First-principles data

Calculations on a sheet of Mo2S3Se (C2/m) (1 layer) with r2SCAN+D3(BJ) yield a mean nearest-neighbour (NN) spacing of 2.420 Å, a vertical height h between the lowest and highest atoms of 3.264 Å, a lattice parameter along the a axis of 3.204 Å and a unit-cell edge length b of 5.544 Å.
With DFT-r2SCAN, we obtain for a substitutional lead impurity at the tin site in Si1 Sn1 (P-6m2) (12.5% Pb substitution) a lattice parameter along the a axis of 4.247 Å, a lattice constant c of 7.018 Å, a mean dopant–neighbour distance over the 4 closest atoms of 2.711 Å and a relative change in volume per atom of 1.045 %.
Calculations on CsKTl2O2 (P-1) with HSE06@PBE yield a calculated band gap of 2.10 eV.
Experimentally, bulk PbBr2 (Pnma) has a band gap of 4.1 eV (8 K, two-photon excitation spectroscopy). Calculations on a 2D sheet of lead(II) bromide (PbBr2) (Cmce) (1-layer) with HSE06@PBE yield a calculated minimum direct band gap of 4.030 eV.
With DFT-HSE06, we obtain for a neutral bromine-on-chlorine antisite defect in a sheet of Br1 Cl1 N2 Ti2 (24-atom supercell) a calculated largest eigenvalue gap in the neighborhood of the Fermi level of 1.612 eV and a calculated energy of the lowest unoccupied state relative to the highest occupied state of 1.612 eV.
In the lab, undoped AgSbO3 (Fd-3m) shows a band gap of 2.3 eV (powder, spectroscopic ellipsometry). With DFT-HSE06, we obtain for Mn substituting for Ag in AgSbO3 (Fd-3m) (1 in 8) (remark: doubtful: the moment doesn't fit the electron count, so bands are partly filled on this k-mesh) a calculated largest eigenvalue gap in the neighborhood of the Fermi level of 1.357 eV, a calculated energy of the lowest unoccupied state relative to the highest occupied state of 0.000 eV, a total spin magnetic moment of the cell of 5.484 μB and a largest atomic spin magnetic moment of 4.645 μB.
Calculations on the In2 P2 Sr1 (11-20) surface (P63/mmc) (6.2 Å thick film) with DFT-PBE yield a mean nearest-neighbour (NN) spacing of 2.629 Å, a slab thickness between the outermost nuclei of 4.307 Å and a minimum atomic pair distance r_min of 2.476 Å.
With AM05, we obtain for a substitutional lead impurity at the indium site in Ga1 In3 N4 (P-43m) (substituted fraction x = 1/12) (remark: doubtful: it includes the strain energy of another functional's geometry) a substitution energy of 1.77 eV.
With DFT-PBEsol, we obtain for a substitutional phosphorus impurity at the sulfur site (site 1 of 2) in S2 Se1 Zn3 (P21) (substituted fraction x = 1/8) a substitution energy of 2.13 eV.
Calculations on the Hf1 Si2 Zr1 (010) surface (Pmc21) (15.9 Å thick film) with DFT-PBEsol yield a density of states N(E) averaged over approximately EF ± 0.2 eV of 0.572 states/eV per atom.
With DFT-PBEsol, we obtain for the (11-20) surface of HfTa (R-3m) (6.1 Å film) a density of states N(E) averaged over approximately EF ± 0.2 eV of 1.248 states/eV per atom.
Calculations on a sheet of GeSb2Te4 (R3m) (1 layer) with r2SCAN+rVV10 (remark: doubtful) yield a CBM depth below vacuum of 4.72 eV.
With MACE-MPA-0 (machine-learned potential), we obtain for the antifluorite sodium sulphide (111) surface (Fm-3m) (15.1 Å thick film) a surface energy per unit area of 0.31 J/m2.
Calculations on Si4 Ta1 Ti1 (Amm2) with SevenNet-0 (machine-learned potential) yield a cell volume per atom of 14.8 Å3/atom.
Calculations on Fe1 O6 Pb1 Sn1 Ta1 (F-43m) with DFT-r2SCAN (remark: not the ground state) yield a largest atomic spin magnetic moment of 4.145 μB.
With DFT-PBEsol, we obtain for Cs3 K9 Se8 Zn2 (Cm) (remark: doubtful: it includes the strain energy of another functional's geometry) a ΔHf of -1.18 eV atom⁻¹.
With DFT-PBE, we obtain for a neutral sulfur vacancy defect (site 3 of 3) in S7 Sn3 Te1 Ti1 (R3m) (24-atom supercell) (remark: doubtful) a total spin magnetic moment of the cell of 0.284 μB and a largest atomic spin magnetic moment of 0.062 μB.
Calculations on Al1 Si3 Ti4 (Pm) with DFT-PBE yield a density of states N(E) averaged over approximately EF ± 0.4 eV of 0.514 states/eV per atom.
Calculations on the (11-20) facet of scandium aluminate (ScAlO3) (R3c) (10.2 Å thick film) with DFT-PBE yield a CBM depth below vacuum of 2.78 eV.
Calculations on the C1 Hf2 N2 Ti1 (001) surface (I4/mmm) (6.9 Å thick film) with DFT-PBE yield a workfunction of 2.33 eV.
With DFT-PBE, we obtain for the As1 In5 P4 (11-20) surface (R3m) (4.2 Å thick film) an ionisation energy of 5.34 eV.
Calculations on a substitutional antimony impurity at the tellurium site in Mo1 Re1 S3 Te1 (P3m1) (substituted fraction x = 1/4) with PBE+D3(BJ) yield a substitution energy of -0.18 eV.
With DFT-PBEsol, we obtain for a neutral silicon-on-titanium antisite defect in titanium monosilicide (TiSi) (Cmmm) (32-atom supercell) a density of states N(E) averaged over approximately EF ± 0.4 eV of 0.602 states/eV per atom.
As measured, GaN (P63mc) has a static permittivity of 8.9 (2H). Calculations on gallium nitride (GaN) with DFT-PBEsol yield an εs of 10.5.